Calculated properties

Calculations on ordered Si₀.₅Ge₀.₅ [Cm] with Tersoff (force field) yield a compression modulus of 86 GPa.
Calculations on TiNiGeSi [Pm] (uniaxial ε_[100] = +3%, ε⊥ = 0) with GGA-PBE yield a near-Fermi-level density of states (DOS, window half-width ≈ 0.2 eV) of 0.630 states/eV per atom, a strain energy of 9.222 meV/atom and a longitudinal stress in uniaxial tension (+) or compression (−) of 6.493 GPa.
Calculations on ordered Sn₀.₇₅Si₀.₂₅C [P4̄3m] (+1.5% (001) biaxial strain) with PET-OMAD-S (machine-learned potential) yield a strain energy of 4.629 meV/atom and an average of the two in-plane principal stresses (tension taken as positive) of 3.393 GPa.
Calculations on ZrTa₃C₄ [C2/m] (+1% equibiaxial strain in (001), other strain components zero) with PET-OMat-S (machine-learned potential) yield a strain energy of 5.014 meV/atom and an average of the two in-plane principal stresses (tension taken as positive) of 6.710 GPa.
Measurements on KBiS2 (R-3m) find an optical gap of 1.55 eV (at room temperature, by diffuse reflectance, on a powder). With GGA-PBE, we obtain for KBiS2 [R-3m] (on the lattice of TlBiS2) a theoretical band gap of 1.45 eV.
With GGA-PBEsol, we obtain for a two-dimensional (2D) nanosheet of ordered PbS₀.₅Se₀.₅ (remark: doubtful) an ionization potential (IP) of 4.40 eV.
With GGA-PBEsol, we obtain for PdNiSi2 [Pmn21] (-0.5% uniaxial strain along [001]) a V/N of 13.2 Å³/atom.
When AgNiO2 (2H delafossite, charge-ordered tripled cell, P6322) is measured, the ordered moment is 1.552 μB (for Ni, 4 K, neutron powder diffraction). With GGA-PBE, we obtain for 3R-AgNiO₂ a near-Fermi-level density of states (DOS, window half-width ≈ 0.2 eV) of 0.521 states/eV per atom, a ⟨vF⟩ of 2.260 10⁵ m/s, a spin polarization near EF of 76.83 % and a maximum local spin moment of 0.736 Bohr magnetons.